[LDA] NbW2Mo3 (space group C2/m), -1.6% biaxial strain in the (001) plane: a-axis lattice constant = 9.782 Å, lattice parameter b = 3.087 Å, unit-cell edge length c = 6.336 Å, density = 13.65 g/cm³, average nearest-neighbor distance = 2.678 Å, d_min(Mo–first shell) = 2.670 Å
[PET-MAD-S 1.6 (machine-learned potential)] Cd3MgSe4 (space group P-43m): volume per atom = 28.1 Å³/atom
[PET-OMat-S (machine-learned potential)] LiC (space group Immm), +1% biaxial strain in the (010) plane: volume per atom = 11.9 Å³/atom [observed: unstrained LiC (Immm): volume 11.99 Å³/atom (diffraction)]
[PBE] Hf2Si2PBr (space group P4mm): elastic tensor component C44 = 76.86 GPa